{"compound": "As1 La1 Rh1", "space_group": "I4_1md", "system": "-2.25% biaxial strain in the (001) plane", "method": "r²SCAN+SOC", "theoretical bandgap energy [eV]": 0.00}
{"compound": "Ca2 P1 Sb1 Sn2", "space_group": "P4mm", "method": "PET-MAD-S 1.6 (machine-learned potential)", "average volume per atom [Å^3/atom]": 28.6}
{"compound": "silver phosphate", "space_group": "P-3m1", "method": "r²SCAN+D3(BJ)", "average volume per atom [Å^3/atom]": 13.5, "experimental value": "Ag3PO4 (P-43n): volume 13.68 Å³/atom (diffraction)"}
{"compound": "Cd2Hg2Se3S", "space_group": "C2", "method": "r²SCAN", "E_form [eV atom⁻¹]": -0.51}
{"compound": "Rh1 Ta1", "space_group": "P2/m", "method": "LDA", "remark": "doubtful: it includes the strain energy of another functional's geometry", "energy relative to the P4/mmm phase [meV per atom]": 23.98}
{"compound": "NbCr2C2N", "space_group": "Amm2", "method": "HSE06", "average volume per atom [Å^3/atom]": 8.9}
{"compound": "Ni3 Pd1", "space_group": "I4/mmm", "system": "on the lattice of Pt3Pd", "method": "PBEsol", "remark": "without LO-TO splitting", "highest optical phonon frequency at Γ [cm^-1]": 126}
{"compound": "Ag2 K1 O3 P1 S1", "space_group": "Cm", "method": "r²SCAN+D3(BJ)", "direction-averaged hole mass mh (harmonic mean) [m0]": 1.574}
{"compound": "Au1 Cu5 Ga2", "space_group": "I4/mmm", "method": "optPBE-vdW", "average volume per atom [Å^3/atom]": 13.8}
{"compound": "Cd1 S3 Te3 Zn5", "space_group": "P3m1", "method": "PBEsol", "softest optical mode frequency at q = 0 (negative if unstable) [cm^-1]": 23.02, "Tr(κL)/3 at 300 K [W/(m·K)]": 3.065, "κL perpendicular to c at 300 K [W/(m·K)]": 3.815, "lattice thermal conductivity (κxx + κyy + κzz)/3 at 300 K with one isotope per element [W/(m·K)]": 3.138}
{"compound": "Ag2HgSiOTe3", "space_group": "Cm", "method": "MACE-MPA-0 (machine-learned potential)", "Voigt–Reuss–Hill shear modulus [GPa]": 10.00, "Hill-averaged Young's modulus [GPa]": 26.95, "polycrystalline Poisson's ratio ν (Hill average)": 0.347, "aggregate compressional wave velocity VP [km s⁻¹]": 2.691, "polycrystalline transverse sound velocity [km s⁻¹]": 1.304, "Debye temperature from elastic constants [K]": 140.8}
{"compound": "Cd3 Mg2 S3 Te2", "space_group": "R3m", "method": "r²SCAN+D4", "direction-averaged hole mass mh (harmonic mean) [m0]": 0.366}
{"compound": "Al4 Au1 Zn1", "space_group": "I4_1/amd", "method": "PBEsol", "softest optical mode frequency at q = 0 (negative if unstable) [cm^-1]": 90.99, "ρph(300 K) in the ab plane [μΩ cm]": 7.919, "phonon-limited resistivity along the c axis at 300 K [μΩ cm]": 7.330, "electron-phonon coupling constant λ": 0.270, "electron MFP at 300 K [nm]": 21.57}
{"compound": "Pd1 V2", "space_group": "C2/m", "method": "r²SCAN", "average volume per atom [Å^3/atom]": 13.7}
{"compound": "ScLaYAg", "space_group": "P4mm", "method": "PBEsol", "stiffness matrix element C33 [GPa]": 53.54, "stiffness matrix element C44 [GPa]": 37.61, "ħω_p (directional average) [eV]": 3.835, "intraband plasma energy for polarisation parallel to the basal plane [eV]": 4.199, "Drude plasma frequency for light polarized along c [eV]": 2.976, "directionally averaged resistivity–mean free path product [10⁻¹⁶ Ω m²]": 11.77}
{"compound": "Al2 Ga2 In1 N5", "space_group": "Cm", "method": "TASK", "theoretical bandgap energy [eV]": 2.67}
{"compound": "As2 In5 Sb3", "space_group": "Imm2", "method": "PET-OMAD-S (machine-learned potential)", "Voigt–Reuss–Hill shear modulus [GPa]": 21.94, "Hill-averaged Young's modulus [GPa]": 56.87, "polycrystalline Poisson's ratio ν (Hill average)": 0.296, "hardness (Vickers, empirical estimate) [GPa]": 3.313, "aggregate compressional wave velocity VP [km s⁻¹]": 3.655, "polycrystalline transverse sound velocity [km s⁻¹]": 1.968}
{"compound": "Hf1 Ni6 Sn1", "space_group": "P4/mmm", "method": "TM", "density of states within about 0.2 eV of the Fermi energy [states/eV per atom]": 0.378}
{"compound": "Ca1 Pb1 Sr2 Te4", "space_group": "P2/m", "system": "+0.5% uniaxial strain along [001]", "method": "LDA", "average volume per atom [Å^3/atom]": 33.4}
{"compound": "Ag1 Cd2 Sc1", "space_group": "Fm-3m", "system": "-0.8% biaxial strain in the (111) plane", "method": "HSE06", "remark": "without LO-TO splitting", "highest optical phonon frequency at Γ [cm^-1]": 214}
{"compound": "Pt2 Si1 Ti3", "space_group": "P4/mmm", "method": "r²SCAN", "ρ [g cm⁻³]": 10.43, "average nearest-neighbour interatomic distance [angstrom]": 2.719, "unit cell dimension a [angstrom]": 2.795, "unit-cell edge length c [angstrom]": 11.45, "mean distance d_avg of the 12 nearest atoms from the Si site [angstrom]": 2.724}
{"compound": "Cu1 Mg2 Pt1", "space_group": "P4/mmm", "method": "WC", "remark": "doubtful", "density of states within about 0.2 eV of the Fermi energy [states/eV per atom]": 0.312, "Fermi-surface average of vF [10⁵ m/s]": 8.700}
{"compound": "Si1 Sr1 Zn1", "space_group": "P6_3/mmc", "system": "on the lattice of BaZnSi", "method": "HISS", "density of states within about 0.2 eV of the Fermi energy [states/eV per atom]": 0.144}
{"compound": "Cu1 La4 Mg1", "space_group": "P4/mmm", "method": "r²SCAN+D4", "remark": "doubtful", "density of states within about 0.2 eV of the Fermi energy [states/eV per atom]": 1.160}